compound  symmetry  case  theory  remark  calculated band gap [eV]  experiment
CaB2PtO6  R-3  (10-10)-plane biaxial strain: +1.5%  HSE06@PBE  -  3.81  -
PdCu2O4  I41/a  keeping the NiCu2O4 lattice  DFT (LDA)  -  0.00  -
SiC  P-6m2  -  HSE06@PBE  -  2.40  SiC (4H, P63mc): band gap 3.26 eV (300 K)
TaWTe8  P422  under uniaxial strain of -1.5% in the [001] direction, other dimensions fixed  DFT (r2SCAN)  -  0.00  -
RuCoPtNi  Pmm2  -  DFT (r2SCAN)  -  0.00  -
FePtPdNi  Pmmm  under uniaxial strain of +2% in the [001] direction, other dimensions fixed  DFT (PBE)  -  0.00  -
ordered W0.5Mo0.5STe  P3m1  -  GW (G₀W₀@PBE)  -  0.61  -
Ga3B2N5  I-4m2  +4.5% shear strain between [001] and [110]  DFT (r2SCAN)  -  3.31  -
ordered Mo0.75W0.25S2  Imm2  (010)-plane biaxial strain: +1.5%  DFT (LDA)  -  0.64  -
GeSn2ZnO4  P4mm  -  DFT (LDA)  -  1.28  -
InH2F  P4/mmm  -1.5% (001) biaxial strain, out-of-plane dimension fixed  rSCAN  -  0.00  -
ordered GeSe0.5Te0.5  Cm  +2.4% [100]/[010] shear strain  HSE06@PBE  doubtful: a label or description may not fit the structure that was computed  0.70  -
ordered Mg0.2Zn0.8O  C2/m  (001)-plane biaxial strain: -0.5%  r2SCAN0  -  4.43  Mg0.2Zn0.8O (alloy, wurtzite, P63mc): optical gap 3.75 eV (film, 300 K, nominal composition, Mg fraction 0.1725 by EDX, Tauc plot of absorption)
ordered Hf0.8Zr0.2Se2  P-3m1  (0001)-plane biaxial strain: +1.2%  HSE06@PBE  -  1.01  -
LaH2F  P6/mmm  under uniaxial strain of +2% in the [11-20] direction, other dimensions fixed  HSE06@PBE  -  3.10  -
ordered Mg0.5Zn0.5Se  P63mc  -  AM05  -  1.99  -
ordered PbZr0.5Ti0.5O3  P4mm  (001)-plane biaxial strain: -3%  hybrid DFT (HSE06)  doubtful: the step to a band edge, which was taken from another method's bands, may not hold here  3.78  -
CaMg2Sb2  P-3m1  +1.5% (0001) biaxial strain, out-of-plane dimension fixed  MS2  -  0.91  -
YMnSe3  P63/mmc  -  DFT (PBE)  -  0.00  -
SiGe  Cm  -  HSE06@PBE  -  1.09  Si0.5Ge0.5 (alloy, amorphous): optical gap 1.43 eV (film, hydrogenated a-Si,Ge:H, about 50 at.% Ge, magnetron sputtered, Tauc plot)
CuAu-ordered Ga0.5Al0.5N  P-4m2  -  HSE06@PBE  -  3.95  -
BaSrW2O8  I-4  +0.75% biaxial strain in the (001) plane  hybrid DFT (HSE06)  -  5.91  -
SnMoO5  P21/m  -0.8% biaxial strain in the (001) plane  rev-vdW-DF2  -  2.32  -
Mg2TiGeO6  R3  -2.4% biaxial strain in the (10-10) plane  DFT (r2SCAN)  -  3.68  -
Pb2HfTiO6  Fm-3m  -  DFT (PBEsol)  -  2.39  -
CuPt-ordered GaP0.5As0.5  -  (0001)-plane biaxial strain: +1%  PBE0@PBE  -  2.30  unstrained GaP0.5As0.5 (alloy, F-43m): band gap 2.0 eV (300 K)
Ti8CN3  C222  -  PW91  -  0.00  -
GaSc3N4  Cmmm  -  PBE0  -  2.32  -
CsI  Fm-3m  (001)-plane biaxial strain: -1.5%  DFT (PBEsol)  -  3.95  unstrained CsI (CsCl type, Pm-3m): band gap 6.1 eV (mostly low-temperature values)
ScF3  Pm-3m  -  GW (G₀W₀@PBE)  -  10.84  -
ordered Ge0.25Si0.75  Pmn21  -  DFT (PBEsol)  -  0.42  -
ordered KCl0.75Br0.25  Pmmm  +2.4% (010) biaxial strain, out-of-plane dimension fixed  HSE06@PBE  -  5.86  -